Simulation summary

LaBiMoO6 [Pcca, No. 54]
functional: r2SCAN
atomic volume: 15 A^3/atom

LiBH4 (lithium tetrahydroborate) [P213, No. 198]
functional: r2SCAN
atomic volume: 8 A^3/atom

KGeBrF2 [P21/m, No. 11]
functional: r²SCAN+rVV10
atomic volume: 23 A^3/atom

Li2BeSiO4 [I-4]
functional: r2SCAN
atomic volume: 9 A^3/atom
experimental value: Li2BeSiO4 (Pc): volume 8.88 Å³/atom (diffraction)

RuHg3 [Pm-3m, No. 221]
functional: r2SCAN
atomic volume: 19 A^3/atom

BiAuO2 [C2/m, No. 12]
functional: r2SCAN
atomic volume: 18 A^3/atom

ThTiCl8 [C2, No. 5]
functional: r²SCAN+rVV10
atomic volume: 28 A^3/atom

MoCd4S2 [P3m1, No. 156]
functional: r²SCAN+rVV10
atomic volume: 20 A^3/atom

PbGe2 [I41/amd, No. 141]
functional: r2SCAN
atomic volume: 29 A^3/atom

Ac3Pt [P-3m1, No. 164]
functional: PBEsol
atomic volume: 39 A^3/atom

Sc2NF2 [P-3m1, No. 164]
functional: PBE
atomic volume: 14 A^3/atom

ordered BSe0.25S0.75 [P3m1, No. 156]
functional: r2SCAN
atomic volume: 15 A^3/atom

Cd(SCN)2 (cadmium(II) thiocyanate) [C2/m, No. 12]
functional: r²SCAN+D4
atomic volume: 19 A^3/atom

Li4MgInSn4 [P4/mmm, No. 123]
functional: r2SCAN
atomic volume: 21 A^3/atom

AgCdPS4 [I-4, No. 82]
functional: r²SCAN+rVV10
atomic volume: 24 A^3/atom

WMo2S6 [Cm]
functional: r²SCAN+D4
atomic volume: 18 A^3/atom

NaHTe [R3m, No. 160]
functional: rev-vdW-DF2
atomic volume: 24 A^3/atom

ZnGa2AsP2H3Se [P21, No. 4]
functional: HSE06
atomic volume: 19 A^3/atom

CrSCl (chromium thiochloride) [Pmn21, No. 31]
functional: r²SCAN+rVV10
atomic volume: 19 A^3/atom

LaRu2Si2 [I4/mmm, No. 139]
functional: r2SCAN
atomic volume: 18 A^3/atom

Zr2PbH [I4/mcm]
functional: PBEsol
atomic volume: 18 A^3/atom

CaCu2H4 [P4/mmm, No. 123]
functional: r2SCAN
atomic volume: 12 A^3/atom

Th2Pb [Pnma, No. 62]
functional: r2SCAN
atomic volume: 31 A^3/atom

Ca6Y2NiPt [Amm2, No. 38]
functional: r2SCAN
atomic volume: 34 A^3/atom